Simulation summary

4H-PbI2 (P63mc) / PBE+D3(BJ) / V/N 41.9 Å3/atom; vs expt.: volume = 41.84 Å³/atom (diffraction)
BaSrZrTiO6 (Pm) / rigid-ion Morse (force field) (remark: doubtful) / V/N 13.5 Å3/atom
BeZnO2 (P3m1) / DFT (LDA) / V/N 9.0 Å3/atom
SnGe2O6 (C2/c) / vdW-DF-C09 / V/N 13.1 Å3/atom
K (elemental potassium) (Im-3m) / MACE-MPA-0 (machine-learned potential) / V/N 74.8 Å3/atom; vs expt.: volume = 71.77 Å³/atom (66 K, diffraction)
HfZrSe4 (P21/m) / PET-MAD-S 1.6+D3(BJ) (machine-learned potential) / V/N 25.2 Å3/atom
Cu3AsSe4 (Fmm2) / DFT (PBE) / V/N 23.1 Å3/atom
diamond (carbon) / revPBE / V/N 5.7 Å3/atom; vs expt.: volume = 5.67 Å³/atom (293 K, diffraction)